Computed values

[HSE12] AuAgZn2 in Fm-3m: atomic volume = 15.8 Å3/atom; vs experimental value: volume = 15.60 Å³/atom (diffraction)
[DFT-LDA] MgZrIrIn in F-43m: lowest zone-center optical phonon frequency (negative if imaginary) = 139.2 cm-1